First-principles data

Within DFT-LDA, a neutral missing tellurium atom in tetragonal Ti₂Te [I4/mmm, #139] (27-site supercell) is found to have a density of states within about 0.4 eV of the Fermi level of 1.127 states/eV per atom.

orthorhombic SrNi₂Ga₂ [Fddd, #70] was studied in HSE06 hybrid DFT (remark: doubtful: it includes the strain energy of another functional's geometry), where its formation energy equals -0.40 eV/atom.

The (112̄0) surface of hexagonal NaGeP [P6₃mc, #186] (thickness t = 3.6 Å) was studied in DFT-LDA (remark: doubtful: it includes the strain energy of another functional's geometry), where its surface energy equals 0.63 J/m2.

Within r2SCAN meta-GGA, Sc3GaO [Cmcm] is found to have a theoretical band gap of 0.00 eV.

The (101̄0) surface of hexagonal Sc₃CoAl₃Sn₂ [P6̄2m, #189] (thickness t = 6.0 Å) was studied in PBEsol+DMFT, where its largest lasting moment of a d shell in the paramagnet equals 0.154 μB, its largest instantaneous moment of a d shell equals 1.403 μB and its mass enhancement of the quasiparticles equals 1.083.

Within BLYP, the (11-20) surface of PdAuSnBi [P3m1] (8.6 Å film) is found to have a theoretical band gap of 0.00 eV.

Within HSE06 hybrid DFT, the (100) surface of monoclinic ordered In₀.₅GaAl₀.₅O₃ [C2/c, #15] (thickness t = 9.3 Å) is found to have an ionization potential of 8.19 eV.

Within N12, the (0001) surface of hexagonal Ta₃S₄ [P6₃/m, #176] (thickness t = 8.3 Å) is found to have a density of states within about 0.2 eV of the Fermi level of 0.599 states/eV per atom.

Sr3Ca2Al5Sn [P-6m2] was studied in PET-OMat-S (machine-learned potential), where its shear modulus (Hill average) equals 18.74 GPa, its Young's modulus (Hill average) equals 47.68 GPa, its elastic constant C11 equals 58.94 GPa, its elastic constant C12 equals 18.06 GPa, its elastic constant C13 equals 18.83 GPa and its elastic constant C33 equals 89.59 GPa.

The (112̄0) surface of rhombohedral Fe₂PtNi [R3̄m, #166] (thickness t = 6.5 Å) was studied in MACE-MPA-0 (machine-learned potential), where its surface energy equals 2.03 J/m2.

Within HSE06 hybrid DFT, the (100) surface of monoclinic Pt₅Al [C2/m, #12] (thickness t = 17.2 Å) is found to have a theoretical band gap of 0.00 eV.

Within DSH, copper substituting for beryllium in orthorhombic BeZn₂S₃ [Imm2, #44] (1 out of 5) (remark: doubtful) is found to have a theoretical widest gap near the Fermi level of 3.583 eV.

Within DFT (PBEsol), Fe substituting for Ni (site 3 of 4) in Ti2MoNi9 [P4/mmm] (1 in 36) is found to have a substitution energy of -0.28 eV.

monoclinic ordered GaTe₀.₂₅Se₀.₅S₀.₂₅ [P2/m, #10] was studied in SG4 (remark: doubtful: it includes the strain energy of another functional's geometry), where its formation energy equals -0.46 eV/atom.

Within DFT (PBEsol), tin substituting for gallium in tetragonal Hf₄FeGa [P4/mcc, #124] (1 out of 4) is found to have a density of states within about 0.4 eV of the Fermi level of 1.113 states/eV per atom.

When FeSi2 (Cmce) is measured, the work function is 4.7 eV (film, ultraviolet photoelectron spectroscopy). Within r2SCAN meta-GGA, the (001) surface of linzhiite (FeSi₂) (thickness t = 15.3 Å) is found to have a work function of 5.59 eV.